First-principles data

Compound & Space group & Case & Functional & Result & lab value \\
\hline
delafossite CoPdO$_2$ & - & (11$\bar{2}$0) slab, 7.0 Å film & DFT (PBEsol) & electron work function 4.60 eV & CoPdO2 (R-3m): work function = 7.8 eV (single crystal, (0001) face, scanning tunnelling microscopy) \\
zinc-blende aluminum arsenide & F$\bar{4}$3m & (110) slab, 10.1 Å film & r2SCAN meta-GGA & IP 5.62 eV & AlAs (F-43m): ionisation energy = 6 eV \\
HfTe2 & P-3m1 & sheet, 3 layers & optB88-vdW & DOS within ~0.2 eV of E$_F$ 0.270 states/eV per atom & - \\
ordered GaAs$_{0.25}$P$_{0.25}$Sb$_{0.5}$ & Pm & - & r2SCAN meta-GGA & a-axis lattice constant 6.793 Å; b 4.116 Å; cell length c 7.137 Å & - \\